DFT results

1. Al3NiCo2 (P4/mmm, No. 123): r2SCAN average volume per atom 11.4 Å³/atom
2. MnBa2O3 (Immm, No. 71): PBEsol average volume per atom 16.6 Å³/atom [measured: MnBa2O3 (Cc): volume = 17.88 Å³/atom (diffraction)]
3. LaAgInGa2 (Imm2): MS0 formation energy -0.55 eV atom⁻¹
4. In2CaBaAsP (C2/m, No. 12): evGW0@r2SCAN calculated bandgap energy 0.62 eV
5. PtNi4Hf (F-43m, No. 216): HSE06 density of electronic states g(E) within roughly 0.2 eV on either side of the Fermi level 0.557 states/eV per atom
6. Ga2NiV (P4/mmm, No. 123): HSE06 calculated bandgap energy 0.00 eV
7. Hf3TaAl2C2 (P3m1): r2SCAN formation energy -0.75 eV atom⁻¹
8. SnCdAu2SeTe3 (Cm, No. 8): HSE06 average volume per atom 31.8 Å³/atom
9. MgAuIn (F-43m): SOGGA c44 22.80 GPa, polarization-averaged intraband plasma energy 7.599 eV, direction-averaged resistivity scaling figure of merit (ρ0λ) 9.837 10⁻¹⁶ Ω m², Poisson's ratio (Hill) 0.367, vL (polycrystal) 3.520 km s⁻¹, vt (polycrystal) 1.615 km s⁻¹
10. MoCo2Au2 (P-3m1): rev-vdW-DF2 total magnetic moment per atom 0.35 μ_B/atom
11. TiRhCuSn (F-43m): optB88-vdW calculated bandgap energy 0.00 eV
12. Ca2Na2AsP (P-4m2, No. 115): PET-OMat-S (machine-learned potential) average volume per atom 27.0 Å³/atom
13. Au5RhCr2 (I4/mmm, No. 139): r2SCAN density of electronic states g(E) within roughly 0.2 eV on either side of the Fermi level 0.553 states/eV per atom, electron spin polarization in an energy window around EF 71.05 %, maximum atom-resolved spin moment 3.878 μB
14. Zn5Ga (P-3m1, No. 164): LDA density of electronic states g(E) within roughly 0.2 eV on either side of the Fermi level 0.257 states/eV per atom
15. Cd2ZnS2Te (P3m1): HSE06 θD^el 220.1 K
16. SnMgF6 (Fm-3m, No. 225): LDA (remark: without LO-TO splitting) highest-frequency Γ mode without LO–TO splitting 668 1/cm
17. Nb3Pd (Pm-3n): PBEsol Poisson's ratio (Hill) 0.333, vL (polycrystal) 5.676 km s⁻¹, vt (polycrystal) 2.839 km s⁻¹, θD^el 369.7 K
18. C15 Co2Zr, +0.8% uniaxial strain along [001]: r2SCAN 300 K lattice-scattering resistivity in the basal plane 46.44 μΩ cm, c-axis electron-phonon resistivity at room temperature 45.76 μΩ cm, λ 0.569, 300 K electron mean free path 2.030 nm
19. Ca3STe2 (P-3m1, No. 164): PBEsol formation energy -1.81 eV atom⁻¹
20. AlIn3O6 (P-6m2, No. 187), +1.6% uniaxial strain along [11-20], other dimensions held: evGW0@r2SCAN calculated bandgap energy 2.77 eV
21. AuAg2Pd9 (P-3m1, No. 164): PBEsol vL (polycrystal) 4.543 km s⁻¹, vt (polycrystal) 2.094 km s⁻¹, θD^el 284.6 K
22. AlGaInP3 (Cc, No. 9): LDA hole effective mass mh* harmonically averaged over directions 0.236 m_0
23. CaO2 (C2/c), -4.5% biaxial strain in the (001) plane: PBEsol (remark: without LO-TO splitting) highest-frequency Γ mode without LO–TO splitting 910 1/cm
24. Mo2V5 (I4/mmm, No. 139), at 10 GPa: HSE06 (remark: without LO-TO splitting) highest-frequency Γ mode without LO–TO splitting 327 1/cm